Computed values

Calculations on OsAu5 (Cmmm) with r2SCAN yield a D(E) averaged from about 0.2 eV below to about 0.2 eV above EF of 0.684 states/eV per atom.

With MACE-MPA-0 (machine-learned potential), we obtain for Y4SbP2Se (P2/m) a ΔEf of -1.6 eV/atom.

With PBEsol, we obtain for AuSn (I4/mmm) an average volume per atom of 23 Å^3/atom. Experiment gives AuSn (P63/mmc) a volume of 22.35 Å³/atom (diffraction).

With r2SCAN, we obtain for ordered InAs0.8Sb0.2 (I-4m2) (+2.4% uniaxial strain along [001]) an average volume per atom of 30 Å^3/atom.

Calculations on Pb3SnTe4 (R-3m) with optB88-vdW (remark: doubtful) yield a hole effective mass mh* harmonically averaged over directions of 0.110 mₑ.

Calculations on NbW2S4Te2 (Cm) with LDA yield a D(E) averaged from about 0.2 eV below to about 0.2 eV above EF of 0.447 states/eV per atom.

Calculations on CuV2O6 (P-1) (-1% uniaxial strain along [001]) with rev-vdW-DF2+U yield a largest local magnetic moment (spin contribution) of 0.749 μ_B. Experimentally, CuV2O6 (P-1) has an ordered moment of 0.72 μB (for Cu, assuming one of two possible magnetic structures, extrapolated to 0 K, by neutron diffraction, on a powder).

With PET-OMat-S (machine-learned potential), we obtain for Mg3Zn5S5Te3 (P3m1) an average volume per atom of 25 Å^3/atom.

Calculations on Mg6PbO8 (Fm-3m) with PBEsol yield a static εr of 12.

Calculations on LaNiAl4Ge2 (R-3m) with r2SCAN (remark: without LO-TO splitting) yield a highest phonon wavenumber at q = 0 (without LO–TO splitting) of 336 cm-1.

With MS0, we obtain for ordered Sn0.25Ge0.125Si0.625 (Cmm2) a me* of 0.29 mₑ.

Calculations on HfSnS4 (P-3m1) (+1.5% biaxial strain in the (0001) plane, other dimensions held) with vdW-DF-cx yield an elastic strain energy of 5.044 meV per atom and a half-trace of the in-plane stress tensor (compression negative) of 2.354 GPa.

Calculations on SrCd5O6 (C2/m) with MACE-MPA-0+D3(BJ) (machine-learned potential) yield an average volume per atom of 14 Å^3/atom.

With PET-OMat-S (machine-learned potential), we obtain for Y6AlGaN2 (Fm-3m) (+2.25% shear strain between [110] and [001]) an elastic strain energy of 2.168 meV per atom and a shear stress component of 1.431 GPa.

Calculations on TaNiSi (C2/m) with SevenNet-0 (machine-learned potential) yield an average volume per atom of 14 Å^3/atom.

Calculations on Au2HgGeTe4 (I-42m) (-1% uniaxial strain along [100]) with r2SCAN (remark: without LO-TO splitting) yield a highest phonon wavenumber at q = 0 (without LO–TO splitting) of 207 cm-1.

With HSE06, we obtain for HgCd3ZnTe5 (R3m) a calculated electronic band gap of 1.0 eV.

With vdW-DF-cx, we obtain for YGaN2 (P2/m) a calculated lowest direct bandgap of 0.887 eV.

With HSE06, we obtain for Ca3AuIn2 (P4/mmm) an average volume per atom of 27 Å^3/atom.

Calculations on MgZn3Si4O12 (C2) with r2SCAN+D3(BJ)-ATM (remark: doubtful: it includes the strain energy of another functional's geometry) yield a ZnSiO3–MgSiO3 mixing energy (Ibam endmembers as reference) of -1.979 meV per atom.

With PBE0+SOC, we obtain for Ga2Al5P4Sb3 (R3m) (+4.5% biaxial strain in the (11-20) plane) an elastic strain energy of 44.85 meV per atom and a half-trace of the in-plane stress tensor (compression negative) of 6.356 GPa.

With r2SCAN-L, we obtain for CaGeP2 (I-42d) a ΔEf of -0.6 eV/atom.

Calculations on Cs3TeH (Pm-3m) with PBEsol yield a lowest Γ-point phonon frequency excluding acoustic modes (imaginary reported as negative) of 27.58 cm-1.

Calculations on Sc2Zn4AlGa3 (C222) with PBEsol yield an elastic Debye temperature θD of 365.1 K.